Calculated properties

PBEsol predicts that WRuP2 [Pmn21] (+1.5% shear strain between [100] and [001]) has a density of states N(E) averaged over approximately E_F ± 0.2 eV of 0.608 states/eV per atom, a ΔE vs. the undeformed cell of 1.130 meV/atom and a τ of 1.774 GPa.

PBE predicts that hcp copper ((0001) in-plane biaxial strain of -1%) has a computed bandgap energy of 0.0 eV. In the lab, unstrained Cu (Fm-3m) shows a band gap of 0 eV (a metal, no gap).

PBE gives In2GaAlO6 [P-6m2] (+1.6% uniaxial strain along [0001], other dimensions held) a ΔE vs. the undeformed cell of 2.221 meV/atom and a longitudinal stress in uniaxial tension (+) or compression (−) of 4.204 GPa.

LDA gives rhombohedral MgMnPCl [R3m] (remark: not the ground state; doubtful) a formation energy per atom of -0.7 eV atom⁻¹.

PBE+U gives Cd2CoReO6 [P21/c] a net spin moment of 0.2 μ_B/atom.

PBEsol gives tetragonal PtNi3Ge4 [P4/mmm] (under 15 GPa) a volume per atom of 12 Å3/atom.

RPBE gives orthorhombic KScHf2O6 [Amm2] a formation energy per atom of -3.0 eV atom⁻¹.

HSE06@PBE predicts that CuPt-ordered In0.5Al0.5P ((0001) in-plane biaxial strain of -1.2%) has a computed minimum vertical band gap of 2.409 eV. As measured, In0.5Al0.5P (alloy, F-43m) has a smallest direct gap of 2.69 eV (film, 5 K).

Tersoff (force field) predicts that SiO2 [Fd-3m] has a volume per atom of 18 Å3/atom. In experiments on it, the volume is 15.04 Å³/atom (diffraction).

LDA gives rhombohedral potassium germanium iodide [R3m] a volume per atom of 39 Å3/atom.

LDA gives tetragonal ordered KBr0.5I0.5 [P4/mmm] (sheared by +4.5% between the [100] and [001] axes) a ΔE vs. the undeformed cell of 1.363 meV/atom and a τ of 0.307 GPa.

LDA gives orthorhombic Ga2BAs3 [Imm2] ((010) in-plane biaxial strain of -1%) a lowest zone-center optical phonon frequency (negative if imaginary) of 78.40 cm⁻¹.

r2SCAN gives Cs2HfCl6 [Fm-3m] (remark: doubtful) an electron effective mass m* of 2.06 m₀.

LAK predicts that orthorhombic HfTi2VSi4 [Pmm2] has a density of states N(E) averaged over approximately E_F ± 0.2 eV of 0.441 states/eV per atom.

PET-MAD-S 1.6 (machine-learned potential) gives MoCo2B4 [Immm] a volume per atom of 8 Å3/atom. Measurements on it find a volume of 8.34 Å³/atom (diffraction).

optB88-vdW predicts that rhombohedral ordered HgS0.5Te0.5 [R3m] (uniaxial [11-20] strain of +1.5%) has a computed bandgap energy of 0.0 eV.

r2SCAN gives Hf2TiO6 [P-3m1] a mass per unit volume of 9.078 g/cm3, an average nearest-neighbor distance of 2.111 Å, a cell parameter a of 3.524 Å, a unit cell dimension c of 8.518 Å and a mean distance d_avg of the 8 nearest atoms from the Ti site of 2.107 Å.

r²SCAN+D3(BJ) gives orthorhombic CuBiTeCl2 [Cmcm] a formation energy per atom of -0.6 eV atom⁻¹.

PBEsol predicts that trigonal Sn2ZnTe3 [P-3m1] (remark: doubtful) has a density of states N(E) averaged over approximately E_F ± 0.2 eV of 0.247 states/eV per atom.

PBEsol predicts that Fe4MgPb [P-6m2] (at 10 GPa) has a cell parameter a of 4.261 Å, a unit cell dimension c of 5.062 Å, a mass per unit volume of 9.490 g/cm3, an average nearest-neighbor distance of 2.456 Å and a Fe-site bond distance averaged over the first neighbor shell of 2.692 Å.

PBEsol gives trigonal CaCd2P2 [P-3m1] (+1.6% uniaxial deformation along [11-20], cell otherwise fixed) a lowest zone-center optical phonon frequency (negative if imaginary) of 73.66 cm⁻¹.

PBEsol gives rhombohedral SrZrPd2Bi2 [R3m] a formation energy per atom of -0.7 eV atom⁻¹.

GW (G0W0 from PBE) predicts that fluorite titanium dioxide [Fm-3m] has a computed bandgap energy of 2.2 eV. Experiment gives TiO2 (phase not stated) a band gap of 3.0 eV (bulk).

PBE predicts that trigonal Ga3SbAs2 [P3m1] has a volume per atom of 26 Å3/atom.

GFN1-xTB (tight binding) gives wurtzite gallium arsenide [P6_3mc] a volume per atom of 24 Å3/atom. As measured, GaAs (F-43m) has a volume of 22.59 Å³/atom (diffraction).

PBE+D3(BJ) gives hexagonal VReS2Te2 [P-6m2] ((0001) in-plane biaxial strain of +3%) a density of states N(E) averaged over approximately E_F ± 0.2 eV of 0.660 states/eV per atom, a ΔE vs. the undeformed cell of 18.18 meV/atom and an average in-plane normal stress (+ tensile, − compressive) of 4.482 GPa.

PET-OMat-S (machine-learned potential) gives hexagonal sodium antimonide an elastic stiffness coefficient c44 of 7.26 GPa, an isotropic Poisson ratio (VRH) of 0.245, a longitudinal sound speed in the polycrystalline material of 3.506 km/s, an aggregate shear-wave velocity V_S of 2.037 km/s and a Debye temperature Θ_D from the average sound velocity of 216.8 K.

Stillinger-Weber (force field) gives orthorhombic Cd3SeTe2 [Imm2] (under 2 GPa) a volume per atom of 30 Å3/atom.

PBE predicts that CrTiS4 [Cmmm] has a net spin moment of 0.3 μ_B/atom.

PBE gives hexagonal CuFeP [P-62m] (under 2 GPa) a density of states N(E) averaged over approximately E_F ± 0.2 eV of 0.513 states/eV per atom, a spin polarisation in the vicinity of the Fermi level of 8.85 % and a largest local magnetic moment (spin contribution) of 1.894 μ_B.

PBE+D3(BJ) predicts that monoclinic ordered NbMoSe2.5Te1.5 [Pm] has a formation energy per atom of -0.6 eV atom⁻¹.

PBEsol predicts that α-sodium iridate (uniaxial [010] strain of +2.4%) has a net spin moment of 0.2 μ_B/atom.